norsethite BaMg(CO3)2 (R-3m): calculated and measured properties

Volume. Calculations give 11.86 Å³/atom with PBEsol+D3(BJ), 12.21 Å³/atom with LAK, 12.08 Å³/atom with PET-OMAD-S (machine-learned potential), 12.26 Å³/atom with HSE06, 12.13 Å³/atom with r²SCAN, 11.93 Å³/atom with r²SCAN+rVV10, 12 Å³/atom with PBEsol, 12.68 Å³/atom with SevenNet-l3i5 (machine-learned potential), 11.98 Å³/atom with PET-MAD-S 1.6+D3(BJ) (machine-learned potential), 12.56 Å³/atom with PBE and 12.77 Å³/atom with MACE-MPA-0 (machine-learned potential). Experiment gives 12.21 Å³/atom (diffraction).